How well do first-principles methods describe ZrSiS (P4/nmm)?

Lattice constant a. Calculations give 3.639 Å with vdW-DF2, 3.536 Å with r2SCAN+D3, 3.549 Å with r2SCAN, 3.492 Å with LDA, 3.546 Å with vdW-DF3-opt2, 3.551 Å with PBE, 3.613 Å with BLYP, 3.546 Å with r2SCAN0, 3.544 Å with PBE0, 3.544 Å with HSE06, 3.552 Å with r2SCANh, 3.536 Å with vdW-DF-cx, 3.522 Å with HSEsol and 3.519 Å with PBEsol. In the lab it is 3.546 Å (tetragonal layered).

Plasma energy. Calculations give 2.52 eV with r2SCAN, 2.58 eV with r2SCAN, from the optical spectrum and 2.65 eV with r2SCAN+rVV10, from the optical spectrum. In the lab it is 3.17 eV (in the basal plane, 295 K, polarised reflectivity) and 1.08 eV (along c, by polarised reflectivity).

Lattice constant c. Calculations give 8.046 Å with r2SCAN0, 8.037 Å with PBEsol, 8.037 Å with HSE06, 7.975 Å with HSEsol, 8.308 Å with BLYP, 8.033 Å with PBE0, 8.169 Å with B3LYP, 8.082 Å with r2SCANh, 7.981 Å with LDA, 8.153 Å with PBE, 8.143 Å with r2SCAN, 7.977 Å with revPBE+D3, 8.079 Å with optB86b-vdW and 8.115 Å with r2SCAN-L. Measurements give 8.058 Å (tetragonal PbFCl type, single crystal, 293 K, single-crystal X-ray diffraction) and 8.055 Å (tetragonal).

Volume. Calculations give 17.27 Å³/atom with r2SCAN, at 300 K with vibrations, 17.18 Å³/atom with PW91, 16.94 Å³/atom with MS2, 16.87 Å³/atom with OFR2, 17.08 Å³/atom with PET-MAD-S 1.6 (machine-learned potential), 17.1 Å³/atom with r2SCAN, 16.82 Å³/atom with HSE06, 16.81 Å³/atom with PBE0, 16.57 Å³/atom with PBEsol, 18.46 Å³/atom with vdW-DF2, 16.95 Å³/atom with optB86b-vdW, 16.22 Å³/atom with LDA, 17.38 Å³/atom with revPBE and 16.55 Å³/atom with PBE+D3. Experiment gives 16.95 Å³/atom (diffraction).

Highest zone-center phonon (calculated without LO-TO splitting). Calculations give 384 cm⁻¹ with revPBE+D3, 345 cm⁻¹ with r2SCAN, harmonic, 344 cm⁻¹ with r2SCAN, 348 cm⁻¹ with PBE0, 325 cm⁻¹ with PET-MAD, harmonic, on a structure that the potential relaxed and DFT didn't, 364.9 cm⁻¹ with PBEsol, 366 cm⁻¹ with LDA, 377.6 cm⁻¹ with AM05, 346 cm⁻¹ with SCAN, 335 cm⁻¹ with PET-OMat, harmonic, on a structure that the potential relaxed and DFT didn't, 336 cm⁻¹ with B3LYP, 348 cm⁻¹ with MS2, 336.8 cm⁻¹ with PW91 and 336 cm⁻¹ with revPBE. Experiment gives 347 cm⁻¹ (tetragonal PbFCl-type, single crystal, 300 K, Raman spectroscopy).

Density. Calculations give 4.89 g/cm³ with PBE, 4.94 g/cm³ with r2SCAN+rVV10, 4.9 g/cm³ with r2SCAN, 5.059 g/cm³ with PBE+D3(BJ), 5.058 g/cm³ with PBEsol and 5.167 g/cm³ with LDA. In the lab it is 4.91 g/cm³ (tetragonal, directly measured density) and 4.96 g/cm³ (tetragonal, calculated from X-ray cell).